First-principles data

Formula	Space group	System	Functional	Remark	Ionization potential (IP) [eV]	experimental value
monoclinic Cd3HgZnTe5	Cm	(010)-oriented surface, 9.1 Å thick layer	PBEsol	-	5.2	-
Cs2WCl6	-	(110) film, about 7 Å thick, with Br for the outermost Cl	HSE06	-	4.8	-
rhombohedral CdP2SnS6	R-3	ultrathin sheet, 2 monolayers	rev-vdW-DF2	-	5.8	-
ordered Ga0.5Al0.5P	-	thin film exposing the (11-20) face, approximately 8 Å thick, {110} in cubic notation, with nitrogen replacing the outermost phosphorus	vdW-DF	-	5.0	-
trigonal Si3CGe2	P3m1	(11-20)-oriented surface, 3.6 Å thick layer	PBEsol	-	4.9	-
hexagonal ordered GaTe0.5Se0.5	P6_3mc	ultrathin sheet, 1-layer-thick film	rev-vdW-DF2	doubtful	5.6	-
monoclinic LiCa4GaAs4	Cm	(010)-oriented surface, 8.5 Å thick layer	PBE+D3(BJ)	-	3.8	-
PtPdSe2Te2	-	ultrathin sheet	PBEsol	doubtful	5.1	-
In2GaAsSb2	P3m1	(11-20) surface, 8.8 Å film	r2SCAN	-	4.9	-
zinc-blende Si0.5Ge0.5	-	(110)-oriented surface, d_slab = 7.9 Å, hydrogen termination	WC	-	4.5	-
CuPt-ordered In0.5Ga0.5As	-	(11-20)-oriented surface, 4.2 Å thick layer	LDA	-	5.2	-
scheelite ZrGeO4	-	(001)-oriented surface, 5.3 Å thick layer	PBEsol	-	7.4	-
Sc3AlN4	R-3m	(11-20) surface, 7.7 Å film	r2SCAN	-	3.4	-
monoclinic Mg2SnBr6	C2/m	ultrathin sheet, 1-layer-thick film	r2SCAN+D3(BJ)	-	6.5	-
cubic AlN	F-43m	(110)-oriented surface, 9.3 Å thick layer	PBE	-	5.7	AlN (P63mc): ionisation energy = 9.5 eV (air-exposed epitaxial film, unchanged after sputter and anneal, synchrotron ARUPS)
orthorhombic GeSe	-	ultrathin sheet, 2 monolayers	LDA	-	4.4	GeSe (orthorhombic layered, Pnma): ionisation energy = 5.48 eV (XPS)
rhombohedral InGa2Al2As5	R3m	(11-20)-oriented surface, 6.2 Å thick layer	PBEsol	-	5.2	-
tetragonal KAlF4	I-4m2	(100)-oriented surface, 14.6 Å thick layer	PBEsol	-	8.9	-
ilmenite-type LiNbO3	-	(0001)-oriented surface, 9.4 Å thick layer	PBEsol	-	6.7	-
tetragonal Hg2MgS2Se	I-4m2	(100)-oriented surface, 4.2 Å thick layer	PBEsol	-	5.6	-
Ba2AgSb	Fm-3m	(110) surface, 8.7 Å film	PW91	-	2.9	-
orthorhombic GaAl2PAs2	Imm2	(010)-oriented surface, 6.0 Å thick layer	HSE06@PBE	-	5.8	-
monoclinic ordered SnS1.5Se0.5	Cm	ultrathin sheet, 2 monolayers	PBE0@PBE	doubtful	7.0	-
rhombohedral InGaS3	R3c	(11-20)-oriented surface, 9.5 Å thick layer	r2SCAN+D3(BJ)-ATM	-	6.8	-